formula  symmetry  case  functional  remark  result  expt.
Ti8AgNiPt2  P2/m, monoclinic  -  EAM (force field)  -  lowest zone-center optical phonon frequency (negative if imaginary) 51.00 1/cm  -
SbAl2NAs2  Imm2  -  GAM  -  formation energy from the elements 0.42 eV per atom  -
Al3CuRu2  P4/mmm, tetragonal  -  optB88-vdW  -  DOS near EF (about ±0.2 eV) 0.339 states/eV per atom  -
β-mercury sulfide  -  +1.2% uniaxial strain along [110]  DFT (r2SCAN)  -  mass density 7.361 g cm⁻³; ⟨dNN⟩ 2.573 Å; minimum distance from S to its nearest neighbors 2.573 Å; maximum distance from S to its first-shell neighbors 2.575 Å; average lateral strain -0.465 %  unstrained HgS (β (black), F-43m): density 7.73 g/cm³ (powder)
Sn2SrBaH12  R-3m, rhombohedral  -  SevenNet-0 (machine-learned potential)  -  bulk modulus 33 GPa  -
ReCu4Te3Se  Cm, monoclinic  -  MACE-MPA-0 (machine-learned potential)  -  bulk modulus 48 GPa  -
WCuRbO4  I-4, tetragonal  +3% biaxial strain in the (001) plane  hybrid DFT (HSE06)  -  theoretical minimum vertical band gap 3.516 eV; energy difference ΔE with respect to the unstrained lattice 3.335 meV/atom; mean in-plane stress (negative in compression) 1.035 GPa  -
TlAl5Zr12N6  P-62m, hexagonal  -  DFT-PBEsol  -  DOS near EF (about ±0.4 eV) 0.380 states/eV per atom  -
Zr3CO  R-3, rhombohedral  -  SevenNet-0 (machine-learned potential)  without LO-TO splitting  ω_max(Γ) 537 1/cm  -
defect chalcopyrite manganese gallium selenide  -  +0.5% uniaxial strain along [001]  hybrid DFT (HSE06)  -  average lateral strain -0.193 %  -
Li4OBr2  I4/mmm, tetragonal  -1% biaxial strain in the (110) plane  r2SCAN-L  doubtful: the differences between the cells may be largely numerical noise or rounding  energy difference ΔE with respect to the unstrained lattice 0.469 meV/atom  -
WMoSi4  P4/nmm, tetragonal  -  WC  -  DOS near EF (about ±0.4 eV) 0.110 states/eV per atom  -
1T-niobium diselenide  -  -1.2% uniaxial strain along [11-20]  HSE06+D3(BJ)  -  DOS near EF (about ±0.2 eV) 0.404 states/eV per atom; Fermi-surface average of vF 6.751 10⁵ m/s; energy difference ΔE with respect to the unstrained lattice 1.454 meV/atom; longitudinal stress in uniaxial tension (+) or compression (−) -1.908 GPa  -
W3TiS6Se2  R-3m, rhombohedral  -  DFT-PBEsol  -  index of refraction n for 589 nm light 2.162; index of refraction n for 193 nm light 2.136  -
GaCd2AgO4  Fmm2, orthorhombic  -  DFT (r2SCAN)  -  DOS near EF (about ±0.4 eV) 0.245 states/eV per atom  -
C14H26PdO6  P-1, triclinic  -  hybrid DFT (HSE06)  -  theoretical band gap 4.06 eV  -
lanthanum hafnate  C2/m, monoclinic  -  MACE-MPA-0 (machine-learned potential)  -  formation energy from the elements -3.65 eV per atom  -
MgMo5Se8  F-43m  on the lattice of MgCr5Se8  hybrid DFT (HSE06)  -  theoretical band gap 0.76 eV  -
paraelectric barium aluminate  -  +1.2% uniaxial strain along [0001]  B3PW91  -  theoretical minimum vertical band gap 6.134 eV  BaAl2O4 (P63): optical gap 6.5 eV (roughly, at 10 K, by ultraviolet excitation spectroscopy, on a powder)
Co  Fm-3m  spins parallel  WC  -  DOS near EF (about ±0.4 eV) 1.156 states/eV per atom; spin polarisation in the vicinity of the Fermi level -57.40 %; maximum spin magnetic moment on a single atom 1.649 μ_B  Co (cubic close-packed (fcc), nanocrystalline, Fm-3m): ordered moment 1.8 μB (film, 21.6 nm, for Co, 300 K, SQUID magnetometry)
Cu2PdFe  I-4m2, tetragonal  spins parallel  DFT (r2SCAN)  -  average volume per atom 12.6 Å^3/atom  -
C20H10N2  P-1, triclinic  -  DFT (LDA)  -  average volume per atom 9.1 Å^3/atom  volume 10.24 Å³/atom (100 K, diffraction)
Na6Cs3SbAs2O12  I222, orthorhombic  +4.5% shear strain between [010] and [001]  DFT (r2SCAN)  -  electron effective mass m* 0.53 m₀  -
ZrAg2Ca2Se4S  Cm, monoclinic  -  DFT-PBEsol  -  average volume per atom 22.6 Å^3/atom  -
AlZnSr6  Cmmm, orthorhombic  -  EV93  -  theoretical band gap 0.00 eV  -
C6H4S4  P2_1/c, monoclinic  at 1.5 GPa  HSE06+D3(BJ)  -  theoretical minimum vertical band gap 2.017 eV  -
B11 AgTi  -  -  OFR2  doubtful  Fermi-surface average of vF 2.594 10⁵ m/s  -
Sn2InPd9  P4/mmm, tetragonal  -  DFT-PBEsol  -  DOS near EF (about ±0.4 eV) 0.628 states/eV per atom  -
Al2Ti2C3  C2/m, monoclinic  -  DFT (r2SCAN)  -  DOS near EF (about ±0.2 eV) 0.343 states/eV per atom  -
lonsdaleite-type tin  -  -  DFT (LDA)  -  DOS near EF (about ±0.2 eV) 0.050 states/eV per atom  -
Hf6N6TeS2  P-31m, trigonal  -  PET-MAD-S 1.6 (machine-learned potential)  -  GH 79.68 GPa; Hill-averaged Young's modulus 205.1 GPa; elastic modulus C11 273.6 GPa; elastic modulus C12 145.1 GPa; elastic modulus C13 79.75 GPa; elastic modulus C33 291.3 GPa  -
Ruddlesden-Popper Ba2ZrO4  I4/mmm  +3% shear strain between [001] and [100]  DFT (LDA)  -  theoretical minimum vertical band gap 3.077 eV  -